rev-vdW-DF2 predicts that Mg₂Ni₃As (P6₃/mmc, No. 194) has a DOS within ~0.4 eV of E_F of 0.523 states/eV per atom. r2SCAN predicts that LuSbO₄ (P4/nbm, No. 125) has an enthalpy of formation of -2.60 eV atom⁻¹. PBEsol predicts that LiSr₄Ta₂NbO₁₂ (I4/mmm, No. 139) (remark: doubtful: the cell and its end members may not have kept one structure) has a ΔE_mix vs. Im-3m LiSr₄Ta₃O₁₂ and Im-3m LiSr₄Nb₃O₁₂ of -0.283 meV/atom. HSE06 predicts that the (0 1 0) face of Sc₂Ge₂Se₅ (Cm, No. 8) (thickness t = 10.9 Å) has an ionization potential of 5.45 eV. MS2 gives Ga₃NPAs (Imm2, No. 44) a computed VBM–CBM gap of 0.00 eV. r2SCAN gives Mn substituting for Si in β-Y2Si2O7 (C2/m) (1 in 6) an energy of substitution of 4.93 eV. HSE06 gives the (10-10) face of PdNi₅ (P-62m, No. 189) (thickness t = 11.3 Å) a computed VBM–CBM gap of 0.00 eV. optB88-vdW predicts that a Sb substitutional in V (Im-3m, No. 229) (1-in-32 replacement) has a DOS within ~0.4 eV of E_F of 1.508 states/eV per atom. vdW-DF3-opt1 gives the (0 0 1) face of GeSi₂O₆ (C2/c, No. 15) (thickness t = 9.0 Å) an ionization potential of 8.41 eV. PBEsol predicts that a (010) film of CuGeSiP₃ (approximately 8 Å thick, indexed in the unit cell of the ordered structure) has an electron work function of 5.15 eV. sX-LDA gives a Hf dopant on a Mo site (site 1 of 2) in β-MgMoO₄ (1-in-4 replacement) (remark: doubtful) a computed max. energy gap near E_F of 1.817 eV. When undoped MgMoO4 (C2/m) is measured, the band gap is 4.97 eV (single crystal, optical absorption edge). vdW-DF3-opt2 predicts that the (110) surface of Ta2WAl (P4/mmm) (7.0 Å film) has a DOS within ~0.2 eV of E_F of 0.754 states/eV per atom. r2SCAN gives the (10-10) face of Ni₇Cu₂ (P-62m, No. 189) (thickness t = 5.9 Å) a DOS within ~0.2 eV of E_F of 0.836 states/eV per atom, an electron spin polarization in an energy window around E_F of -64.59 % and a largest atomic spin magnetic moment of 0.886 Bohr magnetons. HSE06 predicts that the (1 0 0) face of Sr₂Pt₂Pd₂P₃ (I-4m2, No. 119) (thickness t = 6.3 Å) has an electron work function of 4.03 eV. PBEsol predicts that the (0001) face of AgSnCl₃ (R-3, No. 148) (thickness t = 12.0 Å) has a surface energy per unit area of 0.01 J/m^2. M06 gives a Si dopant on a vanadium site in HfV₂WO₁₀ (P4, No. 75) (1-in-4 replacement) (remark: doubtful: the moment doesn't fit the electron count, so bands are partly filled on this k-mesh) a computed max. energy gap near E_F of 2.336 eV, a computed E_LUMO − E_HOMO of 0.000 eV, a total spin magnetic moment of the cell of 0.500 Bohr magnetons and a largest atomic spin magnetic moment of 0.260 Bohr magnetons. SevenNet-l3i5 (machine-learned potential) predicts that a Cr dopant on an Au site in A15 Ti₃Au (1-in-8 replacement) has an energy of substitution of 1.43 eV. PBEsol+DMFT predicts that NbV₅ (P2/m, No. 10) has a max. long-lived d moment (PM state) of 0.361 Bohr magnetons, a largest instantaneous d-shell magnetic moment of 1.918 Bohr magnetons and a quasiparticle mass enhancement of 1.317. HSE06 gives the (0 1 0) face of Hf₂NbVN₄ (Cm, No. 8) (thickness t = 7.8 Å) (remark: doubtful: it includes the strain energy of another functional's geometry) a surface energy per unit area of 2.70 J/m^2. r2SCAN+D3(BJ) predicts that ordered TaSe₀.₇₅S₁.₂₅ (Cm, No. 8) (remark: doubtful: it includes the strain energy of another functional's geometry) has a ΔE_mix vs. R-3m TaS₂ and R-3m TaSe₂ of 1.055 meV/atom. r2SCAN+rVV10 gives the (0 0 1) face of NiAl₁₂ (Im-3, No. 204) (thickness t = 7.5 Å) an electron work function of 4.07 eV. r2SCAN+SOC predicts that a neutral La self-interstitial in La₂AgBi (P4/mmm, No. 123) (32-atom host supercell) has a DOS within ~0.4 eV of E_F of 0.871 states/eV per atom. r2SCAN gives the (1 0 1) face of Ti₄VGe₃ (I4/mcm, No. 140) (thickness t = 6.6 Å) a DOS within ~0.2 eV of E_F of 0.986 states/eV per atom. rVV10 gives a vanadium dopant on a Bi site (3-fold site) in laitakarite (Bi₄Se₃) (1-in-16 replacement) (remark: doubtful: the moment doesn't fit the electron count, so bands are partly filled on this k-mesh) a computed E_LUMO − E_HOMO of 0.000 eV.